GePb3C4 (R3m) (15 GPa) was studied in PBEsol, where its V/N equals 14 Å3/atom. Li2Sb2O3Te3 (R3) (-2% uniaxial deformation along [0001]) was studied in PBEsol, where its V/N equals 20 Å3/atom. Within WC, BiSbAs2O10 (P-1) is found to have a V/N of 14 Å3/atom. Within PBE, Pd3Pt5 (I4/mmm) is found to have a V/N of 15 Å3/atom. Within PBEsol, ordered Ge1.5Si1.5C (Pmm2) is found to have a V/N of 16 Å3/atom. AgCl (Pm-3m) was studied in r2SCAN, where its V/N equals 20 Å3/atom. Experiment gives AgCl (Fm-3m) a volume of 21.33 Å³/atom (diffraction). In2AlNP2 (P3m1) (4.5 GPa) was studied in PBE, where its V/N equals 20 Å3/atom. Within MACE-MPA-0 (machine-learned potential), TaMo5 (Cmmm) (under biaxial strain of -1% in the (001) plane) is found to have a V/N of 16 Å3/atom. Within MACE-MPA-0+D3(BJ) (machine-learned potential), ordered Hf0.25Ti0.75O2 (Cm) is found to have a V/N of 13 Å3/atom. Within SevenNet-0 (machine-learned potential), ZrW2N3 (I4/mmm) is found to have a V/N of 11 Å3/atom. Within PBE, Na3OCl (Pm-3m) (under biaxial strain of -2% in the (001) plane) is found to have a V/N of 18 Å3/atom. As measured, unstrained Na3OCl (Pm-3m) has a volume of 18.18 Å³/atom (diffraction). TiCr2NbO8 (Cmmm) was studied in r2SCAN, where its V/N equals 10 Å3/atom. Within PBE, Cs2SeBr6 (Fm-3m) is found to have a V/N of 38 Å3/atom. Within PBEsol, WZrS4 (I-4) is found to have a V/N of 23 Å3/atom. Within PBE, YSc4Al2N7 (I4mm) (under biaxial strain of -2.4% in the (100) plane) is found to have a V/N of 11 Å3/atom. K2SiO3 (Cmc21) was studied in PBEsol, where its V/N equals 17 Å3/atom. Measurements on K2SiO3 (P21/c) find a volume of 16.80 Å³/atom (diffraction).